DFT results

CuGe2P3 [Cc]
functional: r²SCAN
volume: 19 Å³ per atom

hexagonal Hf3TlC2 (hafnium thallium carbide) [P63/mmc, hexagonal]
functional: r²SCAN
volume: 16 Å³ per atom

orthorhombic CsNbB2O6 [Pmn21, orthorhombic]
functional: HSE
volume: 15 Å³ per atom
experiment: volume = 14.58 Å³/atom (diffraction)

2H-GaP
functional: r²SCAN
volume: 20 Å³ per atom
experiment: GaP (F-43m): volume = 20.24 Å³/atom (diffraction)

Sc2Cr3Si4 [P41212]
functional: r²SCAN
volume: 14 Å³ per atom

tetragonal PrMn2Si2 (praseodymium manganese silicide) [I4/mmm, tetragonal]
functional: r²SCAN
volume: 18 Å³ per atom
experiment: volume = 17.04 Å³/atom (diffraction)

BaSi2O2N2 [Pbcn]
functional: r²SCAN
volume: 13 Å³ per atom
experiment: volume = 13.27 Å³/atom (diffraction)

cubic ErCrF6 (erbium chromium fluoride) [Fm-3m, cubic]
functional: r²SCAN
volume: 17 Å³ per atom

rhombohedral CoPtO2 (cobalt platinum oxide) [R-3m, rhombohedral]
functional: r2SCAN+rVV10
volume: 10 Å³ per atom

rhombohedral K2CeTe3O12 [R-3m, rhombohedral]
functional: r²SCAN
volume: 16 Å³ per atom

monoclinic ordered ZnSnSb0.5As1.5 [C2, monoclinic]
functional: r2SCAN+rVV10
volume: 26 Å³ per atom

tetragonal Ba4OF6 [P42/nmc, tetragonal]
functional: r²SCAN
volume: 22 Å³ per atom

trigonal ordered Ga0.5Al0.5N [P3m1, trigonal]
functional: r²SCAN
volume: 11 Å³ per atom

AsTeSe2 [P1]
functional: r²SCAN
volume: 37 Å³ per atom

Y2Ir2Si [Immm]
functional: r²SCAN
volume: 20 Å³ per atom

triclinic Ni(N2H5)2(SO4)2 [P-1, triclinic]
functional: r2SCAN+rVV10
volume: 8 Å³ per atom
experiment: volume = 8.51 Å³/atom (293 K, diffraction)